First-principles data

We ran DFT-PBEsol on AlTiNbO<sub>6</sub> (P4<sub>2</sub>nm, No. 102) (+1% uniaxial strain along [110]) and found that its mean ε<sub>trans</sub> is -0.131 %.
When MnFePtPd<sub>5</sub> (Pmmm, No. 47) (on the lattice of MnFePtNi5) is calculated with DFT-PBE (remark: doubtful), the net magnetic moment μ is 0.53 μB per atom.
We ran DFT-r2SCAN on Ga3AlN2Sb2 (Cm) and found that its DOS within ~0.2 eV of E<sub>F</sub> is 0.158 states/eV per atom.
When TiVGeSi<sub>3</sub> (C2, No. 5) (-0.8% uniaxial strain along [001]) is calculated with DFT-PBE, the volume per atom is 13.9 Å³ per atom.
When Bi (Fm-3m, No. 225) is calculated with DFT-PBE, the theoretical density is 10.91 g/cm3, the mean nearest-neighbor separation is 3.556 Å, the a-axis length is 5.029 Å and the shortest interatomic distance involving Bi is 3.556 Å. Measurements on Bi (R-3m) find a density of 9.747 g/cm³ (at STP).
When TaWMo<sub>2</sub>Se<sub>8</sub> (P3m1, No. 156) (+2% biaxial strain in the (0001) plane) is calculated with PBE+D3(BJ), the DOS within ~0.4 eV of E<sub>F</sub> is 0.196 states/eV per atom, the E(ε) − E(0) is 10.44 meV per atom and the average in-plane stress (tensile positive) is 4.111 GPa.
We ran PBE+D3(BJ) on Y<sub>2</sub>Bi<sub>2</sub>Se<sub>3</sub>Te<sub>3</sub> (Cm, No. 8) (-3% biaxial strain in the (100) plane) and found that its volume per atom is 29.3 Å³ per atom.
When PtCoSi4 (R-3m) is calculated with PET-OMat-S (machine-learned potential), the lowest zone-center optical phonon frequency (negative if imaginary) is 81.89 cm⁻¹.
When NaLi2CuO2 (I4mm) is calculated with AM05, the electron band mass is 1.08 m₀.
When Nb<sub>4</sub>BPS<sub>2</sub> (P-3m1, No. 164) is calculated with SevenNet-l3i5 (machine-learned potential), the elastic stiffness c44 is 89.75 GPa.
We ran DFT-PBEsol on wurtzite InSb (P63mc) (remark: without LO-TO splitting) and found that its highest Γ-point phonon frequency is 177 cm⁻¹. Measurements on InSb (F-43m) find a highest zone-centre phonon of 184.8 cm⁻¹.
We ran PBEsol+D3(BJ) on CsCNS (Pnma, No. 62) (+2.4% shear strain between [010] and [001]) and found that its electron band mass is 0.88 m₀.
When rock-salt GeS (Fm-3m) is calculated with DFT-PBEsol, the volume per atom is 19.0 Å³ per atom. Experiment gives GeS (Pnma) a volume of 20.48 Å³/atom (diffraction).
When Ti<sub>2</sub>Ag (I4/mmm, No. 139) (+1% biaxial strain in the (001) plane) is calculated with PET-OMat-S (machine-learned potential), the E(ε) − E(0) is 1.203 meV per atom and the average in-plane stress (tensile positive) is 1.011 GPa.
When TiZr<sub>3</sub>O<sub>8</sub> (Pmm2, No. 25) is calculated with DFT-PBE, the theoretical density is 5.507 g/cm3, the mean nearest-neighbor separation is 2.000 Å, the a-axis length is 3.567 Å, the lattice constant b is 7.150 Å, the lattice parameter c is 5.314 Å and the average distance from the Ti site to its 4 nearest neighbors is 1.943 Å.
When Sc2InAl2N5 (R-3m) (+1.5% biaxial strain in the (0001) plane) is calculated with DFT-PBEsol, the theoretical smallest valence-to-conduction band gap at the same k-point is 1.756 eV.
When MgVO<sub>3</sub> (Pm-3m, No. 221) is calculated with CHGNet 0.3.0 (machine-learned potential), the polycrystalline longitudinal sound velocity is 8.064 km/s, the transverse acoustic velocity v<sub>T</sub> in polycrystalline form is 3.465 km/s and the elastic-constant Debye temperature T<sub>D</sub> is 524.6 K.
When Zr<sub>2</sub>CoP<sub>2</sub> (P6<sub>3</sub>/mmc, No. 194) is calculated with DFT-PBE, the volume per atom is 16.1 Å³ per atom.
When Ba2CeWS6 (P4/mmm) is calculated with DFT-PBEsol, the a-axis length is 4.991 Å, the lattice parameter c is 9.984 Å, the theoretical density is 5.281 g/cm3 and the mean nearest-neighbor separation is 2.650 Å.
We ran PBE+D3(BJ) on W<sub>2</sub>MoReS<sub>8</sub> (P3m1, No. 156) (+0.8% biaxial strain in the (11-20) plane) and found that its DOS within ~0.4 eV of E<sub>F</sub> is 0.253 states/eV per atom, its E(ε) − E(0) is 0.798 meV per atom and its average in-plane stress (tensile positive) is 1.077 GPa.
When NaH6TeO6F (R3) (-0.8% uniaxial strain along [0001]) is calculated with HSE06@PBE, the theoretical smallest valence-to-conduction band gap at the same k-point is 5.698 eV.
We ran DFT-PBE on beta′-AgZn (Pm-3m) and found that its DOS within ~0.2 eV of E<sub>F</sub> is 0.237 states/eV per atom and its average band velocity magnitude at E<sub>F</sub> is 14.34 10⁵ m/s.
When Os (P6<sub>3</sub>/mmc, No. 194) (+3% biaxial strain in the (11-20) plane) is calculated with DFT-r2SCAN, the lowest zone-center optical phonon frequency (negative if imaginary) is 148.3 cm⁻¹.
We ran PBE+D3 on Sn2SSe3 (P-3m1) (-0.5% biaxial strain in the (0001) plane) and found that its electron band mass is 0.32 m₀.
When β-tin Ge (I41/amd) is calculated with vdW-DF, the volume per atom is 21.8 Å³ per atom. In experiments on Ge (Fd-3m), the volume is 22.63 Å³/atom (diffraction).
When Ba<sub>3</sub>SrTa<sub>2</sub>O<sub>9</sub> (P-3m1, No. 164) (+2% biaxial strain in the (11-20) plane) is calculated with DFT-PBEsol, the volume per atom is 15.9 Å³ per atom. Experimentally, unstrained Ba3SrTa2O9 (P63/mmc) has a volume of 16.34 Å³/atom (diffraction).
We ran WC on cubic RbPbI3 (Pm-3m) and found that its hole effective mass (harmonic mean over directions) is 0.132 m₀.
When Pd<sub>6</sub>GeSi<sub>5</sub> (P4mm, No. 99) is calculated with DFT-r2SCAN (remark: doubtful: it includes the strain energy of another functional's geometry), the formation energy per atom is -0.43 eV per atom.
We ran PET-MAD-S 1.6 (machine-learned potential) on Ga<sub>2</sub>AlSb<sub>3</sub> (P3m1, No. 156) (+2% biaxial strain in the (10-10) plane) and found that its E(ε) − E(0) is 7.811 meV per atom and its average in-plane stress (tensile positive) is 2.070 GPa.
When cassiterite (SnO<sub>2</sub>) is calculated with DFT-PBEsol, the theoretical density is 6.830 g/cm3, the mean nearest-neighbor separation is 2.067 Å, the a-axis length is 4.773 Å, the lattice parameter c is 3.216 Å and the average distance from the Sn site to its 6 nearest neighbors is 2.071 Å. Experiment gives it a density of 6.95 g/cm³ (298 K) and a = 4.736, c = 3.187 Å (diffraction).
We ran DFT (LDA) on BiYO<sub>2</sub>Te (I4mm, No. 107) (+0.8% uniaxial strain along [100]) and found that its theoretical band gap is 0.71 eV.
When Ba<sub>2</sub>HgFeS<sub>4</sub> (P4/mmm, No. 123) is calculated with DFT-PBEsol, the a-axis length is 4.541 Å, the lattice parameter c is 10.59 Å, the theoretical density is 5.016 g/cm3, the mean nearest-neighbor separation is 2.515 Å, the minimum first-shell distance around S is 2.270 Å and the longest center-to-vertex distance in the S coordination polyhedron is 2.364 Å.